Simulation summary

Compound; Space group; Functional; Result; measured
Cd2MnI6; P-31m, No. 162; r2SCAN meta-GGA; magnetisation μ0M in r2SCAN 0.00 T; -
BaPt3Al4; P4/mmm, No. 123; r2SCAN meta-GGA; net magnetic moment 0.00 μB per atom; -
YFe2O4; P2/m; r2SCAN+U; formation energy -2.42 eV per atom; -
α-silicon nitride; -; r2SCAN meta-GGA; net magnetic moment 0.00 μB per atom; -
AuGa2O4H; R-3m, No. 166; r2SCAN meta-GGA; "density 8.13 g/cm³; energy above competing phases 21 meV/atom; cohesive energy 4.36 eV/atom"; -
perovskite rubidium manganese fluoride; -; HSE06 hybrid DFT; theoretical band gap 5.48 eV; -
3R-WS2; R3m; r2SCAN+D4; net magnetic moment 0.00 μB per atom; -
U5ZrC3; P3m1, No. 156; r2SCAN meta-GGA; formation energy -0.29 eV per atom; -
Pb2TeCl2; P-3m1, No. 164; r2SCAN+rVV10; net magnetic moment 0.00 μB per atom; -
manganese(II) sulfide; R-3m, No. 166; r2SCAN+rVV10; volume 20.9 Å³ per atom; MnS (F-43m): volume 21.95 Å³/atom (diffraction)
NaIn3Se4; I422, No. 97; r2SCAN meta-GGA; "density 5.25 g/cm³; energy above competing phases 80 meV/atom; cohesive energy 3.06 eV/atom"; -
NiSi2P3; Imm2, No. 44; r2SCAN meta-GGA; formation energy -0.32 eV per atom; -
SbBO3; Pbcm, No. 57; a learned potential, which relaxed it where DFT didn't; "volume, as a learned potential alone relaxes it 13.27 Å³ per atom; formation energy, as a learned potential alone relaxes it -2.026 eV per atom; energy above rivals, as a learned potential alone relaxes it 71 meV per atom"; -
cesium hexafluoroosmate(V); F-43m, No. 216; r2SCAN meta-GGA; "largest atomic moment 1.41 μB; magnetisation 0.18 T; lead of parallel spins over the best other order 0.0 meV per magnetic atom"; -
MnCo2B2; Cmmm, No. 65; r2SCAN meta-GGA; formation energy -0.18 eV per atom; -
manganese orthosilicate; I-42d, No. 122; r2SCAN+U; "largest atomic moment 4.09 μB; magnetisation 0.00 T; lead of parallel spins over the best other order -48 meV per magnetic atom"; Mn2SiO4 (tephroite, Pnma): ordered moment 4.33 μB (single crystal, for Mn, 20 K, M2 site, antiferromagnetic component, in applied magnetic field, polarized neutron diffraction)